Computed values

ordered MgS$_{0.5}$Se$_{0.5}$ (P3m1) (pressure: 2 GPa) was studied in r²SCAN+D3(BJ), where its cell volume per atom equals 23.3 Å3/atom.
Within PET-MAD-S 1.6 (machine-learned potential), Sc$_{2}$AlN$_{3}$ (P$\bar{3}$m1) is found to have a cell volume per atom of 10.3 Å3/atom.
Within r²SCAN, MgVO$_{3}$ (Pm$\bar{3}$m) is found to have a cell volume per atom of 10.4 Å3/atom. In experiments on MgVO3 (Cmmm), the volume is 13.88 Å³/atom (diffraction).
Within SevenNet-0 (machine-learned potential), SiO2 (P6222) is found to have a cell volume per atom of 14.0 Å3/atom. When it is measured, the volume is 13.23 Å³/atom (diffraction).
Ge3Sn (P-4m2) was studied in GGA-PBE, where its cell volume per atom equals 26.9 Å3/atom.
CuCrAsCl (R3m) was studied in GGA-PBE, where its cell volume per atom equals 19.1 Å3/atom.
PbAl$_{2}$Te$_{4}$ (I422) was studied in revPBE, where its cell volume per atom equals 34.2 Å3/atom.
Within PBE+D3(BJ)-ATM, K2WCl6 (Fm-3m) (at 1 GPa) is found to have a cell volume per atom of 24.6 Å3/atom.
Ti$_{3}$AlB$_{2}$ (P6$_{3}$/mmc) was studied in optB88-vdW, where its cell volume per atom equals 13.9 Å3/atom.
Within GGA-PBEsol, ditantalum boride (Ta$_{2}$B) (I4/mcm) is found to have a cell volume per atom of 13.4 Å3/atom. Experimentally, Ta2B (I4/mcm) has a volume of 13.56 Å³/atom (diffraction).
double perovskite Ba$_{2}$ZnOsO$_{6}$ (pressure: 3 GPa) was studied in GGA-PBEsol, where its cell volume per atom equals 12.7 Å3/atom.
Within SevenNet-0 (machine-learned potential), anti-K2NiF4-type Sr$_{4}$Sb$_{2}$O is found to have a cell volume per atom of 30.9 Å3/atom.
Li$_{4}$Nb$_{3}$Mn$_{3}$Te$_{2}$O$_{16}$ (Cm) (+2.4% uniaxial deformation along [010]) was studied in r²SCAN (remark: not the ground state), where its cell volume per atom equals 12.5 Å3/atom.
MgSnCTe (R3m) was studied in PET-MAD-S 1.6 (machine-learned potential), where its cell volume per atom equals 24.7 Å3/atom.
Within PET-OMat-S (machine-learned potential), Re$_{3}$MoO$_{12}$ (P4/mmm) is found to have a cell volume per atom of 13.7 Å3/atom.
Within GGA-PBEsol, RbCl (Pm-3m) is found to have a cell volume per atom of 29.3 Å3/atom. Measurements on RbCl (Fm-3m) find a volume of 35.63 Å³/atom (diffraction).